First-principles data

DFT-r2SCAN predicts that LaYO3 (lanthanum yttrium oxide) in P2/m, no. 10 has a mean separation ⟨d⟩ between lanthanum and its 7 closest neighbors of 2.490 Å.
DFT-PBEsol gives Ti3CrN4 (titanium chromium nitride) in Pm-3m, no. 221 an electronic DOS in a window of about ±0.4 eV centered on the Fermi energy of 0.408 states/eV per atom, a spin polarisation in the vicinity of the Fermi level of 0.04 %, a G_VRH of 184.1 GPa, a Young's modulus (Voigt–Reuss–Hill average) of 456.6 GPa, a highest Γ-point phonon frequency of the simulation cell of 576.7 cm-1 and a largest local magnetic moment (spin contribution) of 1.914 Bohr magnetons.
HISS gives AgIn4AlTe8 (silver indium aluminum telluride) in P-42m, no. 111 a calculated E_gap of 1.45 eV.
PET-OMat-S (machine-learned potential) predicts that In4AsP3 in Pm-3m, no. 221 (remark: without LO-TO splitting) has a highest optical phonon frequency at Γ of 220 cm-1.
DFT-PBEsol gives VFeSb (vanadium iron antimonide) in P6_3/mmc, no. 194 (uniaxial [1-100] strain of -1.5%) a unit cell dimension a of 4.299 Å, a length of lattice vector c of 5.207 Å, a theoretical density of 8.999 g/cm^3, an average nearest-neighbour interatomic distance of 2.525 Å, a min. Sb–1NN distance of 2.486 Å and a longest Sb bond length in the first coordination shell of 2.825 Å.
EAM (force field) gives MoCo3 in Pmmn (remark: doubtful: it relaxed to a cell whose proportions differ from the given one's by over 8%) an atomic volume of 12.1 A^3/atom. Measurements on MoCo3 (P63/mmc) find a volume of 11.69 Å³/atom (diffraction).
MACE-MPA-0+D3(BJ) (machine-learned potential) gives InNbO4 (indium niobium oxide) in I-4m2, no. 119 an atomic volume of 14.4 A^3/atom. Experiment gives InNbO4 (P2/c) a volume of 11.96 Å³/atom (diffraction).
DFT-PBEsol predicts that InCu2BSe4 in I-4, no. 82 (remark: doubtful) has a one-third of the trace of the high-frequency dielectric tensor of 11.56 and a long-wavelength refractive index n_∞ averaged over polarisation directions of 3.400.
DFT (LDA) gives C in Fd-3m, no. 227 ([001]–[110] shear strain: +2.25%) a static k value of 5.8. In the lab, unstrained C (diamond, Fd-3m) shows a static permittivity of 5.5 (298 K).
GW (G0W0 from r2SCAN) predicts that R-Nb2O5 (uniaxial [010] strain of +1%) has a calculated minimum direct band gap of 4.499 eV. In experiments on unstrained Nb2O5 (orthorhombic, Pbam), the band gap is 3.5 eV.
DFT-r2SCAN gives intermetallic HfZrPt4Ni2 in I4/mmm, no. 139 an atomic volume of 15.1 A^3/atom.
PET-OMat-S (machine-learned potential) gives intermetallic MnNiGa in P6_3/mmc, no. 194 a ΔH_f of -0.26 eV atom⁻¹.
DFT-r2SCAN predicts that Ga2HgS2Se2 in C2, no. 5 (at 1 GPa) has a static k value of 11.7.
DFT-PBEsol predicts that TiOsTe (titanium osmium telluride) in F-43m, no. 216 has a softest optical mode frequency at q = 0 (negative if unstable) of 191.7 cm-1 and an extraordinary minus ordinary refractive index of 0.000.
mBEEF predicts that intermetallic MgPt2Ga in I4/mmm, no. 139 has an atomic volume of 14.5 A^3/atom.
r2SCAN+rVV10 gives CdPb3SSe3 in Imm2, no. 44 (-0.5% (001) biaxial strain) an atomic volume of 26.7 A^3/atom.
DFT (LDA) predicts that Mg4SSe3 in Pm-3m, no. 221 (at 6 GPa) has an atomic volume of 17.6 A^3/atom.
SOGGA gives Ca3W2O9 (calcium tungsten oxide) in R-3m, no. 166 (remark: doubtful) a hole eff. mass (directional harmonic avg.) of 1.337 mₑ.
DFT-HSE06 predicts that intermetallic Ir5Co3 in P4/mmm, no. 123 has an atomic volume of 13.6 A^3/atom.
OFR2 predicts that intermetallic Ti5Mo in P-1, no. 2 has a ΔH_f of -0.02 eV atom⁻¹.
DFT-HSE06 predicts that intermetallic Sc2Co3Ga in R-3m, no. 166 (uniaxial [1-100] strain of -0.5%) (remark: without LO-TO splitting) has a highest optical phonon frequency at Γ of 365 cm-1.
RPA@r2SCAN gives AlGaO2 in Imm2 (remark: doubtful: the cell and its end members may not have kept one structure) an E_mix (ref. GaO and AlO, both Immm) of -48.76 meV/atom.
DFT-r2SCAN predicts that K2RbLaI6 in R3 (remark: without LO-TO splitting) has a highest optical phonon frequency at Γ of 132 cm-1.
DFT-r2SCAN predicts that intermetallic La2AgMg in Amm2, no. 38 has an atomic volume of 29.3 A^3/atom.